vdW-DF2 run on zinc blende InSb finished: bulk modulus K = 26 GPa; vs observed: bulk modulus 46.6 GPa (300 K, from measured elastic constants)
PET-OMat-S (machine-learned potential) run on 2H-AlP finished: bulk modulus K = 83 GPa; vs observed: AlP (F-43m): bulk modulus 95 GPa
PET-OMat-S (machine-learned potential) run on CdCoC2S6 in R-3 finished: bulk modulus K = 57 GPa
r²SCAN run on marcasite-type RuP2 in Pnnm finished: bulk modulus K = 201 GPa
GGA-PBE run on Cd2ZnSeTe2 in P3m1 finished: bulk modulus K = 41 GPa
PBE+D3(BJ) run on Hf3S4Se2 in P-3m1 finished: bulk modulus K = 37 GPa
SevenNet-l3i5 (machine-learned potential) run on Hf4SO7 in P1 finished: bulk modulus K = 132 GPa
GGA-PBEsol run on diamond-cubic Ge in Fd-3m, at 8 GPa finished: bulk modulus K = 105 GPa; vs observed: Ge (Fd-3m) at ambient pressure: bulk modulus 77 GPa (experimental reference value)
RPBE run on CsCl-type ScRu finished: bulk modulus K = 132 GPa
Stillinger-Weber (force field) run on ordered Cd0.5Hg0.5Se in P3m1 finished: bulk modulus K = 53 GPa
MACE-MPA-0 (machine-learned potential) run on CdCuAl4O8 in F-43m finished: bulk modulus K = 168 GPa
PET-MAD-S 1.6 (machine-learned potential) run on Nb3Al3C5 in P63/mmc finished: bulk modulus K = 208 GPa
SevenNet-l3i5 (machine-learned potential) run on ordered In1.5Al0.5O3 in R3 finished: bulk modulus K = 164 GPa
DFT-LDA run on rock-salt NaF in Fm-3m finished: bulk modulus K = 61 GPa; vs observed: bulk modulus 49 GPa (polycrystal, 298 K)
PET-OMat-S (machine-learned potential) run on ordered Cd0.2Mg0.8O in Cm finished: bulk modulus K = 108 GPa
MACE-MPA-0 (machine-learned potential) run on Mg2PCl in R3m finished: bulk modulus K = 31 GPa
SevenNet-l3i5 (machine-learned potential) run on K2TaSbO6 in P4/mmm finished: bulk modulus K = 161 GPa
GFN1-xTB (tight binding) run on AuCu6 in R-3m finished: bulk modulus K = 79 GPa
GGA-PBEsol run on Y3TlP4 in Pm-3m finished: bulk modulus K = 85 GPa
SevenNet-0 (machine-learned potential) run on Hf2N2Te in P-3m1 finished: bulk modulus K = 146 GPa
PET-OMat-S (machine-learned potential) run on Hf6AlSiC4 in P-6m2 finished: bulk modulus K = 168 GPa
PET-OMat-S (machine-learned potential) run on RuCo2Ni in P4/mmm (remark: not the ground state) finished: bulk modulus K = 174 GPa
EAM (force field) run on TiCuAl in P3m1 finished: bulk modulus K = 89 GPa
PET-MAD-S 1.6+D3(BJ) (machine-learned potential) run on YScInN3 in Pmmm finished: bulk modulus K = 184 GPa